Simulation summary

crystal	space group	case	lab value	theory	volume [Å³ per atom]
NaAgPbSnCl6	R3	-	-	DFT-r2SCAN	28.2
HCl (hydrogen chloride)	P63mc	-	HCl (Cmc21): volume = 19.77 Å³/atom (diffraction)	DFT-PBEsol	20.8
SrPtAs2O8	C2/m	-	-	SevenNet-l3i5+D3(BJ) (machine-learned potential)	13.9
Ba4SrAu2S7O	Cm	+1.5% (100) biaxial strain	-	DFT-r2SCAN	26.9
ordered Ga0.5Al0.5N	P4/nmm	under 2.5 GPa pressure	-	DFT-r2SCAN	8.8
CdIn2GeN4	I-42m	-	-	HSEsol	13.9
ordered Ta1.5Nb2.5Au	Amm2	-	-	N12	17.5
Al3PN2	P3m1	-	-	PET-OMAD-S (machine-learned potential)	13.2
CaSn	Cmcm	-	-	DFT-PBEsol	29.4
Ti3Ir2ZnGaAl2	Amm2	-	-	SevenNet-l3i5 (machine-learned potential)	15.4
SnPbScI7	Cm	-	-	DFT-r2SCAN	40.8
AgAlSSe	Pm	-	-	vdW-DF-cx	22.3
SiP (silicon phosphide)	R-3m	under 1.5 GPa pressure	SiP (Cmc21) at ambient pressure: volume = 20.64 Å³/atom (293 K, diffraction)	HSE06+D3(BJ)	18.5
Hg2Zn2Se3Te	Cm	-	-	HSEsol	26.6
SnPbAuCl7	P1	-	-	PET-MAD-S 1.6 (machine-learned potential)	28.1
Zn2Zr3O8	C2/m	-	-	DFT-r2SCAN	12.8
ZnTe (zinc telluride)	-	+1.5% (111) biaxial strain	unstrained ZnTe (F-43m): volume = 28.08 Å³/atom (diffraction)	DFT (LDA)	27.3
Mg2Y3Zn	P-3m1	-	-	DFT-r2SCAN	25.9
K2SrTa2O7	I4/mmm	-	volume = 14.42 Å³/atom (diffraction)	DFT-PBEsol	14.3
SnSi3	P-6m2	-0.5% uniaxial strain along [0001]	-	DFT-PBEsol	23.1
GaAl2P2Sb	Imm2	-	-	LAK	23.8
HfMoGe	Pnma	+4.5% (100) biaxial strain	-	DFT-r2SCAN	18.0
MgMoRh2	Cmmm	-	-	DFT-r2SCAN	14.7
ScAuTe2	R3m	-	-	MACE-MPA-0 (machine-learned potential)	29.4
Ag2CuAsO4	I-4	-	-	revPBE0	14.8
ScAu2Si2	I4/mmm	-	-	vdW-DF-C09	17.6
AlSiCN	P3m1	-2.4% (0001) biaxial strain	-	CHGNet 0.3.0+D3(BJ) (machine-learned potential)	10.0
L21 FeCo2Ga	-	[111] axis strained uniaxially by -1.5%	unstrained FeCo2Ga (Fm-3m): volume = 11.80 Å³/atom (diffraction)	DFT-PBEsol	11.1
CoNiP	P4/nmm	-	-	HSE03	10.8
Cd3As2O8	P-1	-	Cd3As2O8 (P21/c): volume = 13.91 Å³/atom (diffraction)	DFT-PBEsol	14.3
CaAuAs	P-6m2	[1-100] axis strained uniaxially by +4.5%	-	r2SCAN+D3(BJ)-ATM+SOC	22.6
Zn4SSeTe2	Cm	[010] axis strained uniaxially by +3%	-	PET-OMat-S (machine-learned potential)	26.0